In the lab, unstrained Hg3Bi2S2Cl8 (C2/m) shows an optical gap of 3.26 eV (at an unstated temperature, by optical measurement). With rev-vdW-DF2, we obtain for Hg₃Bi₂S₂Cl₈ in C2/m, monoclinic (+1.6% biaxial (100) strain at constant perpendicular cell length) a calculated minimum direct band gap of 2.820 eV.
Calculations on Cd₅HgS₃Te₃ in Cm, monoclinic ((001) biaxial strain, ε = +0.8%) with LAK yield a calculated minimum direct band gap of 0.848 eV.